BaRhIn2 (Cmcm)
functional: PET-OMAD-S (machine-learned potential)
volume: 25 Å3/atom

orthorhombic LuScCu<sub>2</sub>O<sub>2</sub>SeS (Imm2)
functional: r2SCAN meta-GGA
volume: 15 Å3/atom

trigonal GeI<sub>2</sub> (P-3m1)
functional: rev-vdW-DF2
volume: 36 Å3/atom
experiment: GeI2 (P-6m2): volume = 32.94 Å³/atom (diffraction)

monoclinic MgGaAs (magnesium gallium arsenide) (C2)
functional: rVV10
volume: 24 Å3/atom